Simulation summary

## calcite-type ScBO3 [R-3c]
GGA-PBEsol results
volume: 10.0 Å³ per atom
measured: volume = 9.93 Å³/atom (diffraction)

## Ge2N2O [Cmc21]
vdW-DF-C09 results
volume: 13.6 Å³ per atom
measured: volume = 13.68 Å³/atom (diffraction)

## MoTi2N3 [P-3m1]
GGA-PBEsol results
volume: 9.5 Å³ per atom

## WHfS2Se2 [P3m1], under 2 GPa
r²SCAN results
computed band gap: 0.00 eV

## TaSiC2 [P-4m2]
PET-OMat-S (machine-learned potential) results
lowest optical phonon at the zone centre (negative if imaginary): 202.4 cm⁻¹

## Ga6AgIr [P-6m2]
GGA-PBEsol results
lattice constant a: 4.422 Å
lattice constant c: 8.121 Å
density: 8.674 g/cm³
mean distance to the nearest neighbour: 2.592 Å
shortest distance from Ir to its first shell of neighbours: 2.553 Å
longest distance from Ir to its first shell of neighbours: 2.884 Å

## NiPtGeSi [Pm]
GGA-PBE results
shortest distance from Pt to its first shell of neighbours: 2.444 Å
longest distance from Pt to its first shell of neighbours: 2.966 Å

## ordered Nb0.5Ta0.5N [P-6m2], -1% isotropic strain within the (0001) plane
GGA-PBE results
volume: 10.6 Å³ per atom